RPBE predicts that zinc-blende CdS (space group F-43m) (remark: without LO-TO splitting) has a highest zone-center phonon frequency of 208 cm⁻¹. Measurements on CdS (F-43m) find a highest zone-centre phonon of 246 cm⁻¹ (film, 4.1 nm, 100 K, in situ resonant Raman).